Computed values

With DFT-r2SCAN, we obtain for EuZn₁₃ (Fm3̄c) an atomic volume of 15.6 Å³/atom. As measured, it has a volume of 16.25 Å³/atom (diffraction).
Calculations on Tl₆CdI₂Br₆ (Fm3̄m) with r2SCAN with spin–orbit coupling yield a valence-band split-off energy of 0.36 eV, a spin splitting ΔEVB of 0.00 meV, a spin-splitting parameter α of the valence band of 0.00 eV Å, a conduction-band spin splitting Δc of 0.00 meV and a spin-splitting coefficient αCB of 0.00 eV Å.
Calculations on Li₄UF₈ (Pnma) with r2SCAN+U shifted to the HSE06 gap yield a refractive index extrapolated to infinite wavelength of 1.50, a high-frequency relative permittivity of 2.25, a refractive index n (λ = 589 nm) of 1.51, a long-wavelength birefringence of 0.015, a birefringence value (Δn) at λ = 589 nm of 0.015 and an Abbe's number of 75.
With r2SCAN shifted to the HSE06 gap, we obtain for RuIrF₆ (P312) a computed absorption edge offset above Eg of 0.04 eV, a direct absorption onset at α = 10 μm⁻¹ of 2.56 eV, an α at 589 nm (direct transitions only) of 0.00 per μm and an ideal PCE at 0.5 μm absorber thickness (direct transitions only) of 12.8 %.